DFT results

Within RPBE, GeSi$_2$C$_2$Sn [P3m1] is found to have an average DOS within approximately ±0.4 eV of the Fermi level of 0.130 states/eV per atom.
Within Tersoff (force field), diamond-cubic Ge [Fd-3m] (at 1.5 GPa) is found to have a longitudinal sound velocity v$_l$ (polycrystalline) of 5.449 km/s, a transverse wave speed c$_T$ in a polycrystalline solid of 3.304 km/s and an elastic-constant Debye temperature T$_D$ of 386.8 K. In the lab, Ge (Fd-3m) at ambient pressure shows a longitudinal speed of sound of 5.5 km/s (single crystal). In the lab, Ge (cubic, Fd-3m) at ambient pressure shows a transverse speed of sound of 3.2 km/s. In the lab, Ge (diamond, Fd-3m) at ambient pressure shows a Debye temperature of 378 K.
Within LDA, InPS$_4$ [I$\bar{4}$] is found to have a min. optical phonon freq. at Γ (imag. as negative) of 84.33 1/cm.
Ti$_3$Ni$_5$P$_4$ [Pm] was studied in PBE, where its enthalpy of formation equals -0.93 eV atom⁻¹.
Cs$_5$Sr$_2$Bi$_3$ [I4/mmm] was studied in r2SCAN+rVV10, where its theoretical electronic band gap equals 0.22 eV.
tetragonal CsAuI$_3$ (+2.4% biaxial strain parallel to (100)) was studied in PBE, where its atomic volume equals 46.2 Å3/atom. Measurements on unstrained CsAuI3 (I4/mmm) find a volume of 41.49 Å³/atom (297 K, diffraction).
Within PBEsol, a two-dimensional (2D) nanosheet of GaS (gallium monosulfide) is found to have a unit-cell parameter a of 3.568 Å, a mean NN distance of 2.331 Å and an out-of-plane distance between the outermost atoms of 4.617 Å.
Within PBEsol, Co$_3$Pd [R$\bar{3}$m] (-3% biaxial strain parallel to (0001)) is found to have an atomic volume of 11.1 Å3/atom.
Within PBE, InGa$_2$N$_3$ [Cmc2$_1$] is found to have a theoretical electronic band gap of 1.10 eV.
Within PBE, SnSi$_3$C$_2$Ge$_2$ [Cm] (uniaxially strained by -1% along [100]) is found to have a unit-cell parameter a of 11.89 Å, a b of 3.627 Å, a c-axis length of 6.376 Å, a ρ of 4.548 g/cc, a mean NN distance of 2.082 Å and a minimum first-shell coordination distance d$_{min}$ of Si of 1.880 Å.
Within MACE-MPA-0+D3(BJ) (machine-learned potential), Ba$_2$PbTi$_3$O$_9$ [P4/mmm] (remark: without LO-TO splitting) is found to have a highest-frequency Γ mode without LO–TO splitting of 706 1/cm.
Within PBEsol, clinopyroxene magnesium metagermanate (uniaxially strained by +2.4% along [001]) is found to have a conduction-band effective mass of 0.34 m0.